DFT results

Crystal & Space group & System & Theory & Remark & Result & lab value \\
\hline
SiGe & P-6m2 & -1.6% biaxial strain in the (0001) plane & GW (G0W0@PBE) & - & computed smallest valence-to-conduction band gap at the same k-point 1.411 eV & - \\
rhombohedral Pb$_2$ZrTiO$_6$ & R3m, no. 160 & - & SevenNet-l3i5 (machine-learned potential) & - & average volume per atom 14.0 Å3/atom & - \\
NiPdRh4S8 & F-43m & - & MACE-MPA-0 (machine-learned potential) & without LO-TO splitting & highest optical phonon frequency at Γ 330 1/cm & - \\
monoclinic Fe$_2$BSb & P2$_1$, no. 4 & +0.75% biaxial strain in the (001) plane & PBE & - & average volume per atom 14.0 Å3/atom & - \\
tetragonal MnFe$_2$Ni & P4/mmm, no. 123 & - & LDA & doubtful & lattice parameter a 2.408 Å; lattice parameter c 6.895 Å; ρ$_{calc}$ 9.361 g/cm^3; mean nearest-neighbour distance 2.398 Å; minimum first-shell coordination distance d$_{min}$ of Mn 2.395 Å; distance from manganese to the furthest atom in its first coordination sphere 2.408 Å & - \\
Bi$_5$SbS$_9$ & - & 2D sheet, +3% biaxial strain in its plane & PBEsol & - & electron affinity (EA) 5.62 eV & - \\
LaMnSi2 & Cmcm & +1% biaxial strain in the (010) plane & PBEsol & - & lattice parameter a 4.148 Å; cell length b 17.38 Å; lattice parameter c 4.032 Å; ρ$_{calc}$ 5.713 g/cm^3; mean nearest-neighbour distance 2.550 Å; minimum first-shell coordination distance d$_{min}$ of Mn 2.350 Å & LaMnSi2 (Cmcm): a = 4.191, b = 17.68, c = 4.073 Å (powder X-ray diffraction, on the paper's own axes) \\
monoclinic GeHf$_3$O$_8$ & C2, no. 5 & +3.38% shear strain between [001] and [010] & HSE06 & - & computed band gap 5.99 eV & - \\
TiSiC2 & P63mc & on the lattice of NbSiC2 & PBEsol & - & mean nearest-neighbour distance 1.956 Å; avg. NN distance at the Ti site (4 neighbors) 2.048 Å & - \\
hexagonal In$_2$GaAlO$_6$ & P$\bar{6}$m2, no. 187 & +1.5% shear strain between [0001] and [11-20] & PW91 & - & average electron effective mass 0.21 m_e & - \\
Y2Ga2AlInN6 & P1 & +0.8% biaxial strain in the (001) plane & PBE & - & distance from gallium to the furthest atom in its first coordination sphere 2.056 Å; out-of-plane strain ε$_⊥$ for the (001) orientation -0.672 % & - \\
SnSb2Te4 & - & sheet & PET-OMat-S (machine-learned potential) & without LO-TO splitting & highest optical phonon frequency at Γ 160 1/cm & - \\
rhombohedral PdCo$_3$ & R$\bar{3}$m, no. 166 & - & PBEsol & - & formation enthalpy 0.10 eV per atom & - \\
orthorhombic TaNbC$_2$ & Pmm2, no. 25 & - & MACE-MPA-0 (machine-learned potential) & without LO-TO splitting & highest optical phonon frequency at Γ 505 1/cm & - \\
AlTaO4 & Pc & - & PBE & - & average volume per atom 10.0 Å3/atom & AlTaO4 (C2/m): volume = 11.73 Å³/atom (diffraction) \\
rhombohedral CoCdZn$_4$O$_6$ & R3, no. 146 & - & WC & doubtful & DOS within ~0.4 eV of E$_F$ 0.161 states/eV per atom; spin polarisation of the electronic states near the Fermi level -82.68 % & - \\